At the PBEsol level, NbAl5 in R32 shows a formation enthalpy of -0.24 eV atom⁻¹. According to PBEsol, U2Cr2C3 in C2/m (wavelength: 633, thickness: 10) has a minimum plasma energy over polarizations of 1.96 eV, a ratio of the second-largest to the largest principal plasma energy of 0.89, a reflectance R at λ = 633 nm of 57 %, a −ε′/ε″ (633 nm) of 0.00, a L* of 80 and a color coordinate a* of 0.00. According to r2SCAN, Lu3B3N in P-3m1 has a bulk modulus B0 of 150 GPa. According to the Bethe-Salpeter equation (on r2SCAN's bands), NaMgScSe3 in R3m (gap: G0W0) has a BSE-calculated electron–hole binding energy of the lowest-lying spin-singlet exciton of 0.424 eV, an E(first bright exciton) − E(S1) of 36 meV, an energy difference ΔE between the first non-dark singlet state and the lowest singlet state of 36 meV, a total oscillator strength per unit volume of the lowest-energy bright exciton of 2.04 per nm³ and a first bright exciton's oscillator strength in its most strongly absorbed polarisation of 3.1 per nm³. At the r2SCAN level, Al2O3 in Cm (remark: without LO-TO splitting) shows a highest optical phonon frequency at Γ of 986 cm⁻¹. When Al2O3 (corundum, R-3c) is measured, the highest zone-centre phonon is 751 cm⁻¹ (ceramic, Raman backscattering). According to HSE06 with spin-orbit coupling where it matters, at 300 K, ThZrSe6 in Pm (carriers: electrons) has an electron density-of-states effective mass (HSE06) of 0.92 m_0. According to HSE06, ZnBeP2ON4 in Cmc21 has a theoretical Eg^dir of 4.23 eV. At the r2SCAN+D4 level, LiAgSe in P4/nmm shows a formation enthalpy of -0.75 eV atom⁻¹. According to r2SCAN+rVV10, chalcopyrite CuGaTe2 has a bulk modulus B0 of 58 GPa. Experimentally, it has a bulk modulus of 44 GPa (chalcopyrite). According to HSE06, Pt2TiO6 in P2/m has a net spin moment of 0.00 Bohr magnetons per atom. According to r2SCAN+rVV10, InZrS3 in P-31m has a volume of 25.6 A^3/atom. According to r2SCAN, BiGaO2 in R-3m has a ratio of the second-largest to the largest principal plasma energy of 1, an integrated solar absorptance A_sol of an optically flat surface of 37 %, a visible light transmission (VLT) at 10 nm film thickness of 64 %, a −ε′/ε″ (633 nm) of 2.43, a reflectance R at λ = 633 nm of 62 % and a polarised reflectance contrast ΔR at 633 nm of 72 points.